Simulation summary

formula, symmetry, system, functional, remark, result, measured
PdZnAl4(11-20) slab, "R-3m, rhombohedral", slab thickness = 6.2 Å, r2SCAN, -, density of states within about 0.2 eV of the Fermi energy 0.424 states/eV per atom, -
Sb, -, "(10-11)-oriented film, ≈11-Å-thick layer", PBEsol, doubtful: a label or description may not fit the structure that was computed, density of states within about 0.2 eV of the Fermi energy 0.153 states/eV per atom, -
Sn2PtSe6, "R-3, rhombohedral", -, PBE+D3(BJ), doubtful: the gap is so narrow that the bands may be inverted, electron effective mass m* 0.44 m_0, -
β-KBiS2, -, "V_Bi (q = 0) center, supercell size: 28 atoms", LAK, -, M_tot per cell 3 μB; maximum atom-resolved spin moment 0.147 μB, -
Cs2RbSn3Br9, "P-3m1, trigonal", -, SevenNet-0 (machine-learned potential), -, volume 41 Å3/atom, -
2H-LaBr2, -, "freestanding sheet, 1-layer", r2SCAN+D3(BJ), -, electron work function 4.1 eV, -
BiSbAs2O10, "P-1, triclinic", "V_O (q = 0) center (site 2 of 5), 28-atom supercell, referenced to the pure elements", SCAN, doubtful: it includes the strain energy of another functional's geometry, formation enthalpy 2.2 eV, -
MgLuYAl(110) slab, "F-43m, cubic", slab thickness = 10.2 Å, PET-OMat-S (machine-learned potential), -, surface energy 1.0 J/m², -
Ba2SrWO6, "R-3, rhombohedral", -, SCAN, -, calculated maximum bandgap in the neighbourhood of the Fermi energy 3.328 eV; calculated occupied-unoccupied gap 3.328 eV, -
MgO, "P4_2/mnm, tetragonal", -, MACE-MPA-0 (machine-learned potential), -, volume 13 Å3/atom, "MgO (Fm-3m): volume = 9.34 Å³/atom (296 K, diffraction)"
Ba2PtAuAs2, "P-6m2, hexagonal", -, PBE, -, K_0 58 GPa, -
Hf3ZrS5Se3, Cm, -, r2SCAN+D3(BJ), -, lattice constant a 24.91 Å; lattice constant b 3.686 Å; cell length c 6.384 Å, -
WMoS2Te2, "P3m1, trigonal", "V_Te (q = 0) center (next to 3 Mo), 24-atom supercell, referenced to the pure elements", PBE, doubtful: it includes the strain energy of another functional's geometry, formation enthalpy 1.7 eV, -
Cd3SSe2, Imm2, "(100) surface, 4.3 Å film", HSE06@PBE, -, calculated min. direct gap 2.807 eV, -
Mg3P2(111) slab, "Pn-3m, cubic", slab thickness = 7.0 Å, PBE+D3, doubtful: it includes the strain energy of another functional's geometry, surface energy 0.6 J/m², -
anatase HfO2, "I4_1/amd, tetragonal", "Sc_Hf center, substituted fraction x = 1/10", PBEsol, -, M_tot per cell 1 μB; maximum atom-resolved spin moment 0.076 μB, -